Calculated properties

At the MACE-MPA-0 (machine-learned potential) level, tetragonal ZnCrHf2 [P4/mmm, tetragonal] shows a G_Hill of 49.40 GPa, a Hill Young's modulus EH of 128.1 GPa, an elastic stiffness coefficient c11 of 171.3 GPa, an elastic stiffness coefficient c12 of 62.50 GPa, an elastic stiffness coefficient c13 of 84.88 GPa and an elastic stiffness coefficient c33 of 135.4 GPa. At the HSEsol level, trigonal Zn3STe2 [P3m1, trigonal] shows a calculated bandgap of 1.10 eV. At the MACE-MPA-0 (machine-learned potential) level, L12 Rh3Ti (biaxial ε∥ = +1.2%, (110) plane) shows an energy relative to the unstrained structure of 5.471 meV per atom and a direction-averaged in-plane stress σip (positive for tension) of 4.980 GPa. According to PBEsol, CrCoF6 [R-3] has a speed of sound (shear waves, polycrystal) of 3.139 km s⁻¹ and a Debye temperature from elastic constants of 451.2 K. According to PBEsol, tetragonal IrScSi3 [I4mm, tetragonal] has a density ρ of 6.638 g/cm³, a mean NN distance of 2.436 Å, a unit cell dimension a of 4.055 Å, a cell parameter along the c axis of 9.780 Å and a ⟨d⟩ from the Sc site to its 17 NNs of 3.156 Å. At the PET-OMat-S (machine-learned potential) level, tetragonal In2Pd2Au [I4mm, tetragonal] shows a lowest q = 0 optical phonon frequency ν_opt (minus sign if imaginary) of 55.91 cm⁻¹. At the MACE-MPA-0 (machine-learned potential) level, rhombohedral Cr2MnSiSe6 [R3, rhombohedral] (biaxial ε∥ = -1%, (0001) plane) shows a mean atomic volume of 20.2 Å³/atom. At the SOGGA level, a two-dimensional crystal of NpTeO5 (remark: doubtful) shows an electron work function of 5.59 eV. According to LDA, tetragonal TiMnLaSi2 [I-4m2, tetragonal] has a mean atomic volume of 17.3 Å³/atom. At the rev-vdW-DF2 level, orthorhombic SiS2 (uniaxial [001] strain of +2%) (remark: doubtful: it relaxed to a cell whose proportions differ from the given one's by over 8%) shows a calculated Eg^dir of 2.821 eV. At the B1WC level, monoclinic ZnCdPb2Se4 [Pm, monoclinic] shows a calculated Eg^dir of 2.460 eV. At the r2SCAN+D3(BJ) level, TiPtSn2S8 [P2/m] shows a hole eff. mass (directional harmonic avg.) of 0.883 m_e. According to LDA, UCr2 [Imma] has an enthalpy of formation of 0.23 eV atom⁻¹. According to HSE06, tetragonal Sn2CaBa2O7 [I4/mmm, tetragonal] (at 10 gigapascals) has a unit cell dimension a of 4.004 Å, a cell parameter along the c axis of 20.78 Å, a density ρ of 6.620 g/cm³, a mean NN distance of 2.154 Å and a ⟨d⟩ from the Ca site to its 12 NNs of 2.777 Å. At the MS-B86bl level, FeCo2Ni9 [P4/mmm] (at 4 GPa) shows a mean atomic volume of 10.5 Å³/atom. According to mTASK, tetragonal ZnZrMg [P4/nmm, tetragonal] (lattice fixed to that of MgZrAg) has a near-Fermi-level density of states (DOS, window half-width ≈ 0.2 eV) of 0.542 states/eV per atom. At the LDA level, simple hexagonal Si [P6/mmm] shows a mean atomic volume of 14.6 Å³/atom. Experiment gives Si (Fd-3m) a volume of 20.02 Å³/atom (298 K, diffraction). According to GFN1-xTB (tight binding), Ti3VC4 [Cmmm] has a mean atomic volume of 9.3 Å³/atom. At the EAM (force field) level, tetragonal CuAgCo2 [P4mm, tetragonal] shows a mean atomic volume of 13.1 Å³/atom. At the OFR2 level, monoclinic Cr2Y2CSi2 [C2/m, monoclinic] shows a calculated bandgap of 0.00 eV. At the HSE06 level, monoclinic Ni7Ru3 [C2/m, monoclinic] (lattice fixed to that of Fe3Ni7) (remark: doubtful: a control may not isolate what it is meant to, or may not be quite as described) shows a near-Fermi-level density of states (DOS, window half-width ≈ 0.2 eV) of 0.831 states/eV per atom. According to HSE06, rhombohedral Y2TeS [R3m, rhombohedral] has a mean atomic volume of 24.7 Å³/atom. At the r2SCAN level, Cu4MnSi2S7 [C2] shows a calculated bandgap of 1.34 eV. At the MACE-MPA-0 (machine-learned potential) level, hexagonal Ir6MnMo [P-6m2, hexagonal] (remark: not the ground state; without LO-TO splitting) shows an ω_max(Γ) of 199 cm⁻¹. At the PBEsol level, orthorhombic PbSr2Sb2 [Cmc2_1, orthorhombic] (remark: without LO-TO splitting) shows an ω_max(Γ) of 146 cm⁻¹. At the PBEsol level, cubic RhMnTe [F-43m, cubic] shows a net magnetic moment μ of 1.33 μB per atom. According to BEEF-vdW, hexagonal PbIn2C [P6_3/mmc, hexagonal] (remark: without LO-TO splitting) has an ω_max(Γ) of 306 cm⁻¹. According to HSE06, K2NiF4-type ZrBa2O4 (ε = +3% along [001], all other strain components zero) has a mean NN distance of 2.292 Å, a minimum first-shell distance around O of 2.093 Å and a longest O bond length in the first coordination shell of 2.135 Å. At the LDA level, tetragonal Sc5P4S [I4/mmm, tetragonal] (at 6 gigapascals) shows a near-Fermi-level density of states (DOS, window half-width ≈ 0.2 eV) of 0.202 states/eV per atom. At the PBEsol level, tetragonal ZnCa4O5 [I4, tetragonal] shows an enthalpy of formation of -2.69 eV atom⁻¹. According to vdW-DF-cx, trigonal Ga2TeSe [P3m1, trigonal] (33% unlike-species pairs, P3m1 ordering) (remark: doubtful: it includes the strain energy of another functional's geometry) has a relative energy vs. the P-6m2 ordering with 33% heteroatomic pairs of 0.600 meV per atom. According to LDA, tetragonal NiPtGa2N [P4/mmm, tetragonal] (at 10 gigapascals) has a near-Fermi-level density of states (DOS, window half-width ≈ 0.2 eV) of 0.370 states/eV per atom.